Simulation summary

FePd6Ni2 (space group Fmmm) by GGA-PBEsol → net spin moment 0.73 μB per atom
chromium gallium carbide Cr3GaC2 (space group P63/mmc, hexagonal), uniaxial strain ε = -0.5% along [11-20] by r²SCAN → net spin moment 0.74 μB per atom
lithium iron iodide LiFeI4 (space group P2/m, monoclinic), AFM, alternating (001) planes by HSE03 (remark: doubtful: a label or description may not fit the structure that was computed) → net spin moment 0.00 μB per atom
Ti2CrSiC4 (space group P3m1, trigonal) by r²SCAN → net spin moment 0.25 μB per atom
L10 PtNi, biaxial ε_∥ = +1.2%, (100) plane by r2SCAN-L → net spin moment 0.55 μB per atom [experiment: unstrained Ni0.5Pt0.5 (alloy, Fm-3m): saturation moment per atom = 0.22 μB (average moment per atom)]
spinel Ni2GeO4, uniaxial strain ε = +1.5% along [110] by HSE → net spin moment 0.57 μB per atom
VZr2S4Te2 (space group Cm, monoclinic), [010]–[001] shear strain: +1.5% by r2SCAN+D3(BJ) → net spin moment 0.15 μB per atom
Cu3CoMo4Nb4Ti4 (space group P-43m, cubic) by r²SCAN → net spin moment 0.09 μB per atom
cobalt gallium selenide Co2Ga2Se5 (space group P-3m1, trigonal), at a pressure of 3 GPa by r2SCAN+rVV10 → net spin moment 0.22 μB per atom
Mn2Ru3Pt2Ni3 intermetallic (space group P4/mmm, tetragonal) by GGA-PBEsol (remark: doubtful: a reported test of magnetic order or of stability may not show what is said of it) → net spin moment 0.60 μB per atom
CrCoCuIn intermetallic (space group P4/nmm, tetragonal) by MS1 → net spin moment 1.05 μB per atom
neptunium phosphide NpP (space group P63/mmc, hexagonal) by LDA+U → net spin moment 1.78 μB per atom
cadmium iron mercury telluride Cd2FeHgTe4 (space group Pmm2, orthorhombic), uniaxial strain ε = +0.75% along [010] by HSE → net spin moment 0.00 μB per atom
Gd2Sn2O7 (space group C2/m) by r²SCAN → net spin moment 1.27 μB per atom
Tl2IrPO8 (space group Cmmm, orthorhombic) by HSE (remark: doubtful: the run may have ended in a false, metastable or unconverged electronic or spin state) → net spin moment 0.16 μB per atom
Rh5Fe intermetallic (space group P4/mmm, tetragonal) by WC → net spin moment 0.00 μB per atom